Formula & Space group & System & Method & Remark & Result & lab value \\
\hline
Sr2ZrSnO6 & C2/m & - & r²SCAN+D3(BJ)-ATM & - & E$_{form}$ -3.10 eV atom⁻¹ & - \\
Ir4Ga3Al & P4/mmm & - & r²SCAN-L & - & average DOS within approximately ±0.2 eV of the Fermi level 0.361 states/eV per atom & - \\
ordered Mg$_{0.2}$Cd$_{0.2}$Zn$_{0.6}$Se & Imm2 & - & DFT (r2SCAN) & - & conduction-band effective mass 0.14 m_e & - \\
ordered InAs$_{0.6}$Sb$_{0.4}$ & I-4m2 & - & PET-OMAD-S+D3(BJ) (machine-learned potential) & - & C$_{44}$ 31.23 GPa; Poisson's ratio from the Hill-averaged bulk and shear moduli 0.320; Vickers hardness predicted by an empirical model 3.284 GPa; aggregate compressional wave velocity V$_{P}$ 3.751 km/s; aggregate shear-wave velocity V$_{S}$ 1.931 km/s; Debye temperature Θ$_{D}$ from the average sound velocity 207.9 K & - \\
InBiV$_{2}$O$_{8}$ & I-4m2 & - & r²SCAN+D3(BJ)-ATM & - & V/N 13.2 A^3/atom & - \\
BaSrLaHfO$_{6}$ & Cm & - & OFR2 & doubtful: the cell and its end members may not have kept one structure & mixing enthalpy with respect to C2/m Ba$_{2}$LaHfO$_{6}$ and C2/m Sr$_{2}$LaHfO$_{6}$ 3.722 meV/atom & - \\
Ti$_{4}$CuZn & P4/mmm & - & hybrid DFT (HSE06) & doubtful: it includes the strain energy of another functional's geometry & E$_{form}$ -0.13 eV atom⁻¹ & - \\
CaSb2TiO6 & R3 & - & DFT (r2SCAN) & - & wavenumber of the lowest-lying optical phonon at the Brillouin zone centre (negative if imaginary) 62.05 cm-1; orientationally averaged electronic relative permittivity ε$_{r}$,∞ 4.470; long-wavelength refractive index n$_{∞}$ averaged over polarisation directions 2.114; optical birefringence (extraordinary minus ordinary) -0.163 & - \\
Mn$_{2}$FeB$_{2}$ & Cmmm & - & r²SCAN+rVV10 & - & calculated bandgap energy 0.00 eV & - \\
In$_{5}$GaAs$_{2}$P$_{2}$Sb$_{2}$ & C2 & - & N12 & - & maximum phonon frequency at Γ (simulation cell) 314.1 cm-1 & - \\
NbNO & C2/m & - & DD-r²SCANH & - & calculated bandgap energy 2.80 eV & NbNO (P21/c): band gap = 2.1 eV (film) \\
CaCd$_{2}$ZnTe$_{4}$ & I-4 & - & MS-B86bl & - & V/N 36.2 A^3/atom & - \\
Li$_{2}$HfCl$_{6}$ & P-31m & - & PET-OMAD-S+D3(BJ) (machine-learned potential) & - & V/N 20.7 A^3/atom & - \\
ordered Ta$_{1.5}$Nb$_{0.5}$W & P4/mmm & - & HSE03 & without LO-TO splitting & maximum zone-center phonon frequency (no LO-TO splitting) 206 cm-1 & - \\
BaLa & Cmmm & - & DFT (LDA) & - & calculated bandgap energy 0.00 eV & - \\
MgZrPdAl & F-43m & on the lattice of MgZrPdZn & OFR2 & - & average DOS within approximately ±0.2 eV of the Fermi level 0.430 states/eV per atom; Fermi-surface average of v$_{F}$ 5.089 10⁵ m/s & - \\